[r2SCAN+rVV10] NbOBr2 in No. 2: E_form = -1.78 eV per atom
[r2SCAN+rVV10] AgMnCl3 in No. 36: E_form = -1.20 eV per atom
[HSE] BiOF in No. 12: E_form = -1.75 eV per atom
[r²SCAN] Tl5Zn2F13 in No. 65: E_form = -2.17 eV per atom
[HSEsol] β-BaZn2As2: E_form = -0.80 eV per atom
[r²SCAN] Ba4CoTi3O11 in No. 35: E_form = -3.10 eV per atom
[r2SCAN+rVV10] Tl3VSe2S2 in Fmm2: E_form = -0.68 eV per atom
[r²SCAN] Rb2Mn3O2(SeO3)2 in C2: E_form = -1.51 eV per atom
[r2SCAN+U] Ra2WMoO6 in No. 166: E_form = -2.59 eV per atom
[r²SCAN] HfCo6BP3 in P-6m2: E_form = -0.55 eV per atom
[r²SCAN] Ca2SnS4 in Pnma: E_form = -1.62 eV per atom
[r2SCAN+rVV10] Ca3PBr3 in Pm-3m: E_form = -2.03 eV per atom
[r2SCAN+U] double perovskite La2NiTiO6: E_form = -3.22 eV per atom
[r²SCAN] Na2Ta3Se9 in No. 44: E_form = -0.90 eV per atom
[r²SCAN] Zr4As3 in No. 220: E_form = -1.18 eV per atom
[GGA-PBE] Co3H2 in No. 139: E_form = 0.12 eV per atom
[r²SCAN] Mn2OCl2 in No. 22: E_form = -1.67 eV per atom
[GGA-PBE] BaSbO2Cl in Cmcm: E_form = -2.10 eV per atom
[r²SCAN] Ba2CrTaO6 in No. 160: E_form = -3.09 eV per atom
[r²SCAN] TiVSi in No. 62: E_form = -0.71 eV per atom
[r2SCAN+rVV10] Mg4OF6 in No. 186: E_form = -3.53 eV per atom
[r2SCAN+U] yavapaiite (KFe(SO4)2): E_form = -1.79 eV per atom; vs measured: formation enthalpy = -2042 kJ/mol, or -1.764 eV/atom (powder, 298 K, high-temperature oxide melt drop solution calorimetry)
[GGA-PBEsol] LiZrNi2H6 in No. 123: E_form = -0.41 eV per atom
[r2SCAN+rVV10] NbSeCl in No. 186: E_form = -1.32 eV per atom
[r2SCAN+U] Sr2Fe2O5 in No. 43: E_form = -2.29 eV per atom; vs measured: Sr2Fe2O5 (Ima2): formation enthalpy = -509.6 kcal/mol (298 K)
[r²SCAN] LiLu3Co2C3 in No. 66, ISPIN = 1: E_form = -0.24 eV per atom
[r2SCAN+D4] LiCuNbO4 in No. 15: E_form = -2.16 eV per atom
[r2SCAN+U] CrP2O6 in No. 15: E_form = -2.34 eV per atom
[GGA-PBE] LuScIrPt in No. 216: E_form = -1.05 eV per atom
[PBE+U] TlFeCrF6 in No. 119: E_form = -2.67 eV per atom
[r2SCAN+rVV10] TlRh2SbO6 in No. 12: E_form = -1.15 eV per atom
[GGA-PBE] ZrBe in No. 63: E_form = -0.07 eV per atom